Simulation summary

| crystal | symmetry | system | measured | method | remark | calculated energy band gap [eV] |
|---|---|---|---|---|---|---|
| ordered Mg0.75Zn0.25O | Cm, monoclinic | (010) surface, t_film = 8.2 Å | - | HISS | - | 5.00 |
| Au6Cu3Ga2 | P-1 | (100) surface, 13.7 Å film | - | DFT-HSE06 | - | 0.00 |
| Ba4Mo2SO7 | C2/m, monoclinic | - | - | PBEsol+DMFT | - | 0.00 |
| Zr3Ir2AuAl3 | P-62m | (10-10) surface, 12.6 Å film | - | DFT-HSE06 | - | 0.00 |
| Cu2RhSe4 | P2/m, monoclinic | (001) surface, t_film = 17.1 Å | - | r2SCAN+D3(BJ)-ATM | - | 0.00 |
| HfTa4Nb5 | P4/mmm, tetragonal | (101) surface, t_film = 12.9 Å | - | HISS | - | 0.00 |
| Nb2Se3 | P3m1, trigonal | 2D sheet, 1L nanosheet | bulk Nb2Se3 (P21/m): band gap 0 eV (a metal, no gap) | rMS-RPBEl | - | 0.00 |
| Pb3S2Br2 | C2/m, monoclinic | - | - | sX-LDA | - | 1.72 |
| YNiCu | - | slab model of the (110) surface, ≈9-Å-thick layer, indices in the ordered crystal's lattice basis | - | DFT-HSE06 | - | 0.00 |
| Mn3N2 | - | slab model of the (101) surface, thickness of about 11 Å, with substitution of the outermost Mn by Co | - | DFT-HSE06 | - | 0.00 |
| Ti6TaIn5 | Cmmm, orthorhombic | (010) surface, t_film = 19.7 Å | - | DFT-HSE06 | - | 0.00 |
| Hf2TiAl3 | P63/mmc | - | - | DFT-HSE06 | - | 0.00 |
| BaMgAu2 | - | (11-20) film, about 14 Å thick (on the ordered crystal's own axes) | - | DFT (LDA) | - | 0.00 |
| Ti6N2O | P-31m, trigonal | (10-10) surface, t_film = 8.9 Å | - | DFT-PBEsol | - | 0.00 |
| Mg4AuZn3 | R-3m, rhombohedral | (10-10) surface, t_film = 6.6 Å | - | DFT-HSE06 | - | 0.00 |
| KIrTeSe | C2/m, monoclinic | - | - | DFT-HSE06 | - | 1.74 |
| Ca3Y | P4/nmm, tetragonal | (110) surface, t_film = 8.0 Å | - | r2SCAN+SOC | - | 0.00 |
| Fe3Al2B2 | Cmmm, orthorhombic | (100) surface, t_film = 5.8 Å | - | HSE12 | - | 0.00 |
| LaAuAl | Imm2, orthorhombic | (100) surface, t_film = 4.6 Å | - | DFT-HSE06 | - | 0.00 |
| CsTlO2 | R-3m, rhombohedral | (11-20) surface, t_film = 5.3 Å | - | WC | - | 1.33 |
| double perovskite Ca2ScOsO6 | - | - | - | DFT-r2SCAN | not the ground state | 0.66 |
| ZnSnPSb | Cc, monoclinic | - | - | HISS | - | 1.21 |
| MgV2Se4 | C2/m, monoclinic | (010) surface, t_film = 5.1 Å | - | DFT-r2SCAN | - | 0.00 |
| ZnBr2 | I-42d, tetragonal | - | - | DFT (LDA) | - | 3.05 |
| Co2Pt2NiAl | - | slab model of the (010) surface, approximately 7 Å thick, indexed in the ordered unit cell, with Fe on the outermost Al sites | - | HISS | - | 0.00 |
| BaAg2GeS4 | I222, orthorhombic | (001) surface, t_film = 15.9 Å | bulk BaAg2GeS4 (I-42m): band gap 2.02 eV (powder, UV-Vis-NIR diffuse reflectance) | HSE12 | - | 2.44 |
| Cu2P | P4/nmm, tetragonal | (100) surface, t_film = 10.9 Å | - | vdW-DF-C09 | - | 0.00 |
| LaCo4B4 | P42/n, tetragonal | - | - | HISS | - | 0.00 |
| LaZrSbO6 | P312 | (11-20) surface, 5.4 Å film | - | HSE12s | - | 4.60 |
| La3N2S | P-3m1 | (11-20) surface, 9.5 Å film | - | DFT-HSE06 | - | 0.00 |
| V2WSi2 | - | (100) film, about 10 Å thick (on the ordered crystal's own axes), with Mo for the outermost V | - | DFT-HSE06 | - | 0.00 |
| Sc2CrC2 | C2/m, monoclinic | (001) surface, t_film = 22.0 Å | - | DFT-HSE06 | - | 0.00 |